First-principles data

r2SCAN run on V3WAl2C2 (P3m1) finished: density of states within about 0.2 eV of the Fermi energy = 0.540 states/eV per atom
HSE06 run on Ba2CaSnSeS3 (Pm) finished: theoretical bandgap = 2.24 eV
HSE06 run on LaRu2Ga2 (I4/mmm, tetragonal) finished: density of states within about 0.2 eV of the Fermi energy = 0.364 states/eV per atom, Hill-averaged shear modulus G_H = 29.60 GPa, Hill-averaged Young's modulus = 80.67 GPa, c11 = 154.6 GPa, c12 = 124.1 GPa, c13 = 46.00 GPa
r2SCAN run on BaBeAsH (P3m1, trigonal) finished: harmonic average of the effective mass of holes over crystal directions = 0.936 m0
HSE06 run on Ti3In (Pmmn, orthorhombic) (remark: doubtful: it includes the strain energy of another functional's geometry) finished: formation energy from the elements = -0.15 eV atom⁻¹
r2SCAN run on beta-Si3N4 (P63/m, hexagonal), at 3 GPa finished: atomic volume = 10.3 A^3/atom; vs measured: Si3N4 (P63/m) at ambient pressure: volume 10.39 Å³/atom (150 K, diffraction)
r2SCAN run on GaAsS4 (I-4, tetragonal), at the lattice parameters of InAsS4 finished: low-frequency dielectric constant = 8.0
DD-PBE0 run on CuScS2 (I-42d), +3.38% shear strain between [001] and [110] finished: theoretical smallest valence-to-conduction band gap at the same k-point = 2.281 eV; vs measured: unstrained CuScS2 (P3m1): smallest direct gap 2.3 eV (optical absorption)